Calculated properties

We ran LDA on tetragonal KHBr2 [I4/mcm] and found that its E_f is -1.31 eV atom⁻¹.
We ran LDA on orthorhombic Ga2Se2Te [Immm] (in the Sc2Se2Te lattice) and found that its DOS within ~0.2 eV of E_F is 0.736 states/eV per atom.
When orthorhombic Nb2ZnGa5 [Cmmm] is calculated with r²SCAN, the lowest zone-center optical phonon frequency (negative if imaginary) is 73.11 cm⁻¹.
We ran GGA-PBEsol on cubic Ti4Pd3PtGe4 [P-43m] (remark: doubtful) and found that its average ε_∞ is 20.92 and its n_avg (long-wavelength limit, mean over directions) is 4.574.
When orthorhombic MgHg4SeTe4 [Imm2] (at a pressure of 2 GPa) is calculated with GGA-PBEsol (remark: without LO-TO splitting), the ω_max(Γ) is 291 cm⁻¹.
We ran HSE on Pb2HfNbO6 [R3m] (remark: doubtful: a missing or small moment may come from starting with too little spin, or none) and found that its DOS within ~0.2 eV of E_F is 0.403 states/eV per atom.
We ran r2SCAN+D3(BJ) on trigonal ZrPt2Se3Te3 [P3m1] and found that its lowest zone-center optical phonon frequency (negative if imaginary) is 25.39 cm⁻¹.
When trigonal InGaBP3 [P3m1] is calculated with GGA-PBEsol, the atomic volume is 18.7 Å3/atom.
When tetragonal Fe3Pt2Ni [P4/mmm] is calculated with HSE (remark: doubtful: the cells may be in different spin or electronic states, so their differences needn't come from the stated change), the DOS within ~0.4 eV of E_F is 0.308 states/eV per atom, the spin polarization around the Fermi energy is -37.40 % and the maximum site-projected spin moment is 3.522 μB.
We ran GGA-PBEsol on tetragonal Sc3Pd2Zn [P4/mmm] and found that its second-order elastic constant C44 is 49.68 GPa, its direction-averaged ω_p is 4.660 eV, its ab-plane unscreened plasma frequency is 5.251 eV, its c-axis unscreened plasma energy is 3.161 eV, its mean ρ_0 × λ over crystal directions is 10.99 10⁻¹⁶ Ω m² and its basal-plane ρλ is 8.876 10⁻¹⁶ Ω m².
We ran PET-OMat-S (machine-learned potential) on tetragonal Cu3AsTe4 [I-42m] and found that its second-order elastic constant C44 is 21.04 GPa, its isotropic Poisson ratio (VRH) is 0.365, its speed of sound (longitudinal, polycrystalline) is 3.516 km/s, its v_t (polycrystal) is 1.618 km/s and its Debye temperature Θ_D from the average sound velocity is 180.6 K.
We ran r²SCAN on tetragonal LiCdPTe4 [I-4] (-2.4% [110] uniaxial strain) (remark: without LO-TO splitting) and found that its ω_max(Γ) is 354 cm⁻¹.
When Ta2Si [I4/mcm] (-1.5% biaxial strain in the (001) plane) is calculated with PET-OMAD-S (machine-learned potential), the atomic volume is 15.6 Å3/atom.
We ran mBJ on orthorhombic MgGa2PbN4 [Pmm2] and found that its average electron effective mass is 0.20 m_0.
When orthorhombic Pd3Sn [Pmmn] is calculated with GGA-PBEsol, the atomic volume is 15.7 Å3/atom. Experiment gives Pd3Sn (Pm-3m) a volume of 15.71 Å³/atom (diffraction).
We ran PET-OMAD-S (machine-learned potential) on rhombohedral indium mononitride [R3m] and found that its atomic volume is 15.5 Å3/atom. As measured, InN (P63mc) has a volume of 15.39 Å³/atom (diffraction).